1. Ag6Cu6Sn3Sb (Pmm2), -1.5% biaxial strain in the (001) plane: GGA-PBEsol (remark: doubtful) near-Fermi-level density of states (DOS, window half-width ≈ 0.4 eV) 0.263 states/eV per atom, elastic strain energy 1.747 meV atom⁻¹
2. trigonal S3SeZr2 (P3m1): PBE+D3(BJ) K_0 39 GPa
3. cubic CoF4In (P-43m): GGA-PBEsol maximum site-projected spin moment 2.316 Bohr magnetons
4. rhombohedral AlB5N6 (R32), uniaxial strain ∥ [11-20]: +1.6%: GFN1-xTB (tight binding) (remark: doubtful: it relaxed to a cell whose proportions differ from the given one's by over 8%) effective mass of electrons 1.24 m₀
5. cubic AgAuCl6CsK (F-43m): PET-OMAD-S (machine-learned potential) formation energy per atom -1.08 eV per atom
6. θ-Al2O3 (C2/m), +1.5% shear strain between [010] and [100]: DFT-LDA orientationally averaged effective hole mass (harmonic average) 3.912 m₀, elastic strain energy 0.794 meV atom⁻¹, shear stress τ 1.829 GPa
7. cubic GeSe: GGA-PBE volume per atom 22.7 Å³/atom [expt.: GeSe (Pnma): volume 22.57 Å³/atom (diffraction)]
8. Mn2AuZn (P4/mmm), +2.25% uniaxial strain along [110]: GGA-PBE (remark: not the ground state) magnetic moment 1.89 μB per atom
9. Ta4C (Pm-3m): GGA-PBE K_0 233 GPa
10. H2CdGeO4 (Pm), -2% biaxial strain in the (001) plane: GGA-PBEsol volume per atom 8.7 Å³/atom
11. 2H-AlN, [11-20] axis strained by +2%, remaining dimensions unchanged: PET-MAD-S 1.6 (machine-learned potential) (remark: without LO-TO splitting) highest optical phonon frequency at Γ 721 cm⁻¹ [expt.: AlN (F-43m): highest zone-centre phonon 646 cm⁻¹ (film, infrared spectroscopic ellipsometry)]
12. orthorhombic TaZn2 (Cmmm), uniaxial strain ∥ [001]: -1.6%: PET-OMat-S (machine-learned potential) elastic strain energy 1.834 meV atom⁻¹, stress along the uniaxial loading direction (positive for tension) -2.235 GPa
13. cubic AgI (F-43m): r²SCAN volume per atom 35.4 Å³/atom [expt.: volume 34.31 Å³/atom (diffraction)]
14. hexagonal MoSeTe (P-6m2), (0001)-plane biaxial strain: -1%: PBE+D3(BJ) (remark: doubtful) ε(0) 18.3
15. hexagonal Ag2Bi (P6/mmm): r²SCAN volume per atom 22.3 Å³/atom
16. α-BrNTi (Pmmn), (001)-plane biaxial strain: +0.75%: LDA+U (remark: doubtful) orientationally averaged effective hole mass (harmonic average) 0.358 m₀